Simulation summary

| compound | space group | functional | formation enthalpy [eV per atom] | lab value |
|---|---|---|---|---|
| orthorhombic Ge4 V5 | Pnma, no. 62 | DFT-r2SCAN | -0.31 | - |
| zinc blende BePo | - | DFT-r2SCAN | -0.13 | - |
| Sm4Pt3Zn | Pmm2 | DFT-r2SCAN | -1.08 | - |
| inverse trirutile Cr$_2$WO$_6$ | - | DFT-r2SCAN | -2.40 | - |
| orthorhombic O8 Ta3 | Pmma, no. 51 | r2SCANh | -2.85 | - |
| rhombohedral As1 Ga1 In1 P1 | R3m, no. 160 | DFT-r2SCAN | -0.37 | - |
| monoclinic As1 Fe1 Ni1 | Pm, no. 6 | DFT-r2SCAN | -0.13 | - |
| Ti2Ag | I4/mmm | DFT-r2SCAN | -0.05 | formation enthalpy -6.901 kJ/mol (powder, direct synthesis calorimetry) |
| BaPt2S3 | P41212 | DFT-r2SCAN | -1.17 | - |
| tetragonal Al8 Ca3 Sc1 | P$\bar{4}$m2, no. 115 | DFT-r2SCAN | -0.38 | - |
| hexagonal Al3 C4 Zr2 | P6$_3$/mmc, no. 194 | DFT-r2SCAN | -0.61 | - |
| orthorhombic Pd1 Pr1 Sn1 | Pnma, no. 62 | DFT-r2SCAN | -0.95 | - |